First-principles data

Ni5Sc (F-43m) was studied in PBEsol+SOC, where its density of states within about 0.2 eV of the Fermi energy equals 1.447 states/eV per atom.
Mg2SrH6 (P-31m) (-2.25% isotropic strain within the (11-20) plane) was studied in r²SCAN, where its total energy per atom referenced to zero strain equals 2.912 meV atom⁻¹ and its average in-plane normal stress (+ tensile, − compressive) equals -1.637 GPa.
CdPt3 (P4/mmm) was studied in GGA-PBEsol, where its V/N equals 16 Å³/atom.
Ta3Pd2 (I4/mmm) (-2% biaxial strain in the (001) plane) was studied in EAM (force field), where its total energy per atom referenced to zero strain equals 4.860 meV atom⁻¹ and its average in-plane normal stress (+ tensile, − compressive) equals -2.172 GPa.
Within HSE, manganese aluminium boride MAB phase (-2% [100] uniaxial strain) is found to have a calculated E_gap of 0.0 eV. As measured, unstrained Mn2AlB2 (Cmmm) has a band gap of 0 eV (metallic, no gap).
AlNi2Y (P63/mmc) was studied in r²SCAN, where its V/N equals 17 Å³/atom.
Within r²SCAN, Pb2Ge3Si3 (Pm) is found to have a density of states within about 0.4 eV of the Fermi energy of 0.091 states/eV per atom and a highest zone-center phonon frequency of the computed cell of 389.5 cm^-1.
SnIn2ZnN4 (Pmm2) was studied in PET-OMat-S (machine-learned potential), where its G_VRH equals 57.25 GPa, its Hill-averaged Young's modulus equals 148.0 GPa, its highest zone-center phonon frequency of the computed cell equals 605.7 cm^-1, its νH equals 0.292, its longitudinal sound velocity vl (polycrystalline) equals 5.493 km/s and its vt (polycrystal) equals 2.975 km/s.
Within PET-OMat-S (machine-learned potential), RbCsHCl (R3m) (+1.6% isotropic strain within the (0001) plane) (remark: without LO-TO splitting) is found to have a top zone-centre optical mode of 492 cm^-1.
B3As2Sb (P3m1) (-2.25% isotropic strain within the (10-10) plane) was studied in r²SCAN, where its V/N equals 15 Å³/atom.
Within GGA-PBEsol, GaAl2BP4 (Amm2) is found to have a V/N of 18 Å³/atom.
Within HISS, W2SiC (Imm2) is found to have a calculated E_gap of 0.0 eV.
CdHg5Se2Te4 (C2) was studied in GGA-PBEsol, where its G_VRH equals 13.99 GPa, its Hill-averaged Young's modulus equals 37.99 GPa, its highest zone-center phonon frequency of the computed cell equals 168.3 cm^-1, its ΔE_mix vs. I-4m2 Hg3SeTe2 and I-4m2 Cd3SeTe2 equals -1.380 meV atom⁻¹, its νH equals 0.358 and its longitudinal sound velocity vl (polycrystalline) equals 2.884 km/s.
AuGeP (P3m1) was studied in HSE, where its bulk modulus K equals 102 GPa.
Li2GeSe3 (Cc) was studied in HSE, where its calculated E_gap equals 2.7 eV.
Within r²SCAN, ScNi2Al (P4/mmm) is found to have a calculated E_gap of 0.0 eV.